Calculated properties

Task: estimate the r2SCAN+D4 result for Cd3BiCl3 in Pm, no. 6 (remark: doubtful: the cells may differ in a second way, such as a distortion that only some of them made, so their differences needn't come from the stated change).
Answer: volume 32 Å³/atom

Task: estimate the WC result for C12H30I4N2 in C2/m, no. 12 (pressure: 1.5 GPa).
Answer: volume 10 Å³/atom
When C12H30I4N2 (C2/m) at ambient pressure is measured, the volume is 11.72 Å³/atom (295 K, diffraction).

Task: estimate the r2SCAN result for In3Ga4Sb3As4 in R3m, no. 160 (-1% (10-10) biaxial strain).
Answer: volume 28 Å³/atom

Q: What does MACE-MPA-0+D3(BJ) (machine-learned potential) give for PbH3Br in Cmc21, no. 36 (remark: doubtful: it relaxed to a cell whose proportions differ from the given one's by over 8%)?
A: The volume is 22 Å³/atom.

Q: What does r2SCAN give for Na4WO5 in I4, no. 79?
A: The volume is 12 Å³/atom.

Q: What does r2SCAN+D4 give for Mg4ZnS5 in R-3m?
A: The volume is 17 Å³/atom.

Q: What does SevenNet-0 (machine-learned potential) give for Pb2Cd3SeTe4 in I4mm, no. 107?
A: The volume is 31 Å³/atom.

Task: estimate the GFN1-xTB (tight binding) result for Ga3AlPAs3 in P3m1, no. 156.
Answer: volume 23 Å³/atom

Task: estimate the rev-vdW-DF2 result for LaSiTe3 in P-31m, no. 162.
Answer: volume 36 Å³/atom

Task: estimate the r2SCAN result for Ga2AlPTe3 in Cm, no. 8.
Answer: volume 28 Å³/atom

Task: estimate the PET-OMat-S (machine-learned potential) result for Hf3Cr5 in Cmmm.
Answer: volume 16 Å³/atom

Task: estimate the r2SCAN result for NaCu2VTe4 in P-42m, no. 111.
Answer: volume 33 Å³/atom

Task: estimate the PBEsol result for La4Pt2Pd2As3P in Cm (Cm order).
Answer: volume 21 Å³/atom

Task: estimate the MACE-MPA-0 (machine-learned potential) result for Ca2ScBiSn2O9 in Cmmm, no. 65.
Answer: volume 14 Å³/atom

Q: What does PET-OMAD-S (machine-learned potential) give for Cd3Be2STe4 in Cm, no. 8?
A: The volume is 27 Å³/atom.

Q: What does PBEsol give for In8N3As4Bi in P3m1, no. 156?
A: The volume is 24 Å³/atom.

Task: estimate the HSE06 result for Ba2Ga3Al4Ge in P-4m2, no. 115 (+4.5% (001) biaxial strain).
Answer: volume 24 Å³/atom

Q: What does r2SCAN give for Zn4Cu3 in I4/mmm, no. 139 (ε_[110] = -3%, uniaxial)?
A: The volume is 13 Å³/atom.

Q: What does HSE06 give for Cs4Rb4ZnHgBi4 in C2/m, no. 12?
A: The volume is 55 Å³/atom.

Q: What does HSE06+D3 give for C7H6P2 in P21, no. 4?
A: The volume is 12 Å³/atom.

Q: What does PBEsol give for NbNi5Mo6 in Immm, no. 71?
A: The volume is 14 Å³/atom.

Task: estimate the PBEsol result for Rb2KNb3O9 in P3m1, no. 156 (pressure: 3 GPa).
Answer: volume 13 Å³/atom

Q: What does PET-OMat-S (machine-learned potential) give for Cd5S2Se3 in I4/mmm?
A: The volume is 23 Å³/atom.

Q: What does PBEsol give for BaGdFe4O7 in I-4?
A: The volume is 14 Å³/atom.